Calculated properties

Within DFT-PBEsol, the hafnium zirconium copper nitride Hf2ZrCuN in P4/mmm is found to have a volume of 16.4 Å³/atom.

ordered Ge0.5Si0.5O2 in Cmmm (under an applied pressure of 8 GPa) was studied in PET-OMAD-S (machine-learned potential), where its volume equals 8.4 Å³/atom.

antiperovskite La3SnN was studied in BLYP, where its volume equals 28.5 Å³/atom.

Within SevenNet-0 (machine-learned potential), intermetallic BaIr in R-3m (under an applied pressure of 2 GPa) is found to have a volume of 35.2 Å³/atom.

GaO (gallium monoxide) in P6_3mc was studied in PBEsol+D3, where its volume equals 13.1 Å³/atom.

the thallium scandium fluoride TlScF6 in R-3 (+2.4% uniaxial deformation along [0001]) was studied in WC, where its volume equals 16.1 Å³/atom.

Cd3Zn4S6Se in R3m was studied in DFT-r2SCAN, where its volume equals 22.4 Å³/atom.

Al4PAsSb2 in R3m was studied in rev-vdW-DF2, where its volume equals 25.7 Å³/atom.

Within r2SCAN+SOC, ZnPbF6 in R-3 is found to have a volume of 13.8 Å³/atom. Measurements on it find a volume of 13.86 Å³/atom (diffraction).

GaCl2Br in C2/m was studied in r2SCAN+D3(BJ), where its volume equals 30.5 Å³/atom.

Within PET-OMAD-S (machine-learned potential), ordered Si0.5Ge0.5 in P4_322 (-1.2% uniaxial deformation along [001]) is found to have a volume of 21.2 Å³/atom.

intermetallic PdCoIn2 in Fm-3m was studied in DFT (LDA), where its volume equals 15.5 Å³/atom.

Within rVV10, Ba2Ca2IBr7 in Cm is found to have a volume of 38.2 Å³/atom.

Within DFT (LDA), B3P2Sb in P3m1 is found to have a volume of 13.4 Å³/atom.

Ta2CN in P-3m1 was studied in DFT (LDA), where its volume equals 10.9 Å³/atom.

NbSi2 (niobium disilicide) in Cmcm (+2.4% biaxial strain parallel to (001)) was studied in DFT-r2SCAN, where its volume equals 15.5 Å³/atom. Measurements on unstrained NbSi2 (P6222) find a volume of 14.60 Å³/atom (diffraction).